r²SCAN+rVV10 gives Ca3MoO6 (P21/c) a net magnetic moment of 0.00 μB per atom. HSE06 predicts that Hg2ZnSe3 (Cc) has a calculated band gap of 0.57 eV. r²SCANh predicts that Sr32Ge8N31H (P1) has a net magnetic moment of 0.00 μB per atom. r2SCAN gives the (10-17) surface of Sc4ZrN4 (R-3m) a work function of 2.64 eV. r2SCAN gives perovskite NdVO3 a volume of 11.8 Å³ per atom. In experiments on NdVO3 (Pm-3m), the volume is 11.77 Å³/atom (diffraction). r²SCAN+U gives La2WO6 (P321) a mean surface energy of the equilibrium shape of 0.81 J/m², a share of the equilibrium shape on its main form of face of 76 %, a flatness of the equilibrium shape of 1.06, an elongation of the equilibrium shape of 1, a sphericity of the equilibrium shape of 0.93 and a formation energy of a 5 nm particle of -3.159 eV per atom. HSE06 predicts that Li7Sr8Mg2MnGa8Al14N31 (P1) has a calculated least direct gap of 3.02 eV and a calculated band gap with spin-orbit coupling of 2.98 eV. r2SCAN predicts that Co2VAl (Fm-3m) has a shear modulus of 122 GPa and a Young's modulus of 306 GPa.